Calculated properties

At the GGA-PBE level, VNbC2 [P-6] (in the unit cell of TaNbC2) shows a N(E) within ~0.4 eV of EF of 0.678 states/eV per atom.
At the PBE0@PBE level, antifluorite K2ReCl6 [Fm-3m] shows a total magnetic moment per atom of 0.33 Bohr magnetons per atom.
At the HSE06@PBE level, wurtzite CdTe [P63mc] ((0001) in-plane biaxial strain of +3%) shows a calculated E_gap of 1.09 eV. Measurements on CdTe (P63mc) find a band gap of 1.47 eV (film, UV-Vis absorption).
According to PET-OMAD-S (machine-learned potential), B2AsSb [P3m1] (-2.4% (0001) biaxial strain, out-of-plane dimension fixed) has a frequency of the lowest Γ-point optical mode (negative values denote imaginary frequencies) of 97.01 cm⁻¹.
At the GW (G0W0 from LDA) level, wurtzite AlAs [P63mc] (on the lattice of GaAs) shows a calculated E_gap of 2.18 eV. When unstrained AlAs (F-43m) is measured, the band gap is 2.17 eV (300 K).
According to GGA-PBE, hcp Li [P63/mmc] (-1% uniaxial strain parallel to [11-20]) (remark: without LO-TO splitting) has a highest-frequency Γ mode without LO–TO splitting of 300 cm⁻¹.
At the GGA-PBE level, OsPAs [Pmn21] (under 4 GPa) shows a frequency of the lowest Γ-point optical mode (negative values denote imaginary frequencies) of 137.4 cm⁻¹.
At the GGA-PBEsol level, Hg3S2Se [I-4m2] (in the unit cell of Cd3S2Se) shows a mean nearest-neighbour distance of 2.549 Å and a mean bond length between the Hg site and its 4 nearest neighbours of 2.564 Å.
According to MACE-MPA-0 (machine-learned potential), vacancy-ordered double perovskite Cs2SnCl6 [Fm-3m] (+0.8% uniaxial strain parallel to [001]) has an energy relative to the unstrained structure of 0.116 meV atom⁻¹ and an applied uniaxial stress (σ > 0 for tension) of 0.134 GPa.
At the PBE+D3(BJ) level, CuSbPI [P3m1] shows a volume per atom of 23.2 Å³ per atom.
According to DFT-LDA, ordered In0.5Al0.5N [Pna21] (-1% uniaxial strain parallel to [010]) has a calculated E_gap of 1.77 eV. Measurements on In0.5Al0.5N (alloy, wurtzite, P63mc) find an optical gap of 2.56 eV (film, sputtered on sapphire, degenerate n-type 10^20-10^21 cm-3, Burstein-Moss shifted).
According to rigid-ion Morse (force field), rock-salt NiO (+1.6% (110) biaxial strain, out-of-plane dimension fixed) (remark: not the ground state) has an energy relative to the unstrained structure of 6.472 meV atom⁻¹ and an average in-plane stress (σxx + σyy)/2 (tensile > 0) of 6.765 GPa.